Calculated properties

HSE06, with r2SCAN's spin-orbit correction gives BiInSe3 (space group R3m) a computed band gap in the photodiode of 0.70 eV.
optB86b-vdW gives joséite-B (Bi4Te2S) a density of 8.20 g/cm³, an energy above competing phases of 7 meV/atom and a states at Fermi level of 0.03 per eV per atom. Measurements on Bi4Te2S (R-3m) find a density of 8.44 g/cm³ (joséite-B).
r2SCAN meta-GGA gives Ta2OsC3 (space group P-62m, hexagonal) a magnetic moment of 0.00 μB per atom.
vdW-DF-cx predicts that ordered W0.5Mo0.5S2 (space group P-6m2, hexagonal) has a computed least direct gap of 1.56 eV. When W0.5Mo0.5S2 (alloy, P63/mmc) is measured, the smallest direct gap is 1.85 eV (photoluminescence).
DD-r2SCANH with spin-orbit coupling gives SeO2 (space group P41212, tetragonal) a computed band gap of 4.46 eV.
r2SCAN meta-GGA gives β-MgH2 (space group Pa-3, cubic) a formation energy of -0.23 eV per atom. When MgH2 (P42/mnm) is measured, the formation enthalpy is -75.3 kJ/mol (298.15 K).
r2SCAN meta-GGA gives ordered Th2Ge0.5Si0.5 (space group I422, tetragonal) a magnetic moment of 0.00 μB per atom.
derived from AMSET without the carriers' screening of phonons (r2SCAN's bands fitted to HSE06's, with spin-orbit coupling), and from the phonons' Boltzmann equation (r2SCAN+rVV10) gives Se2S (space group C2, monoclinic) (temperature: 300) a peak figure of merit with electrons at 900 K for the lattice scaled from 300 K of 1.08.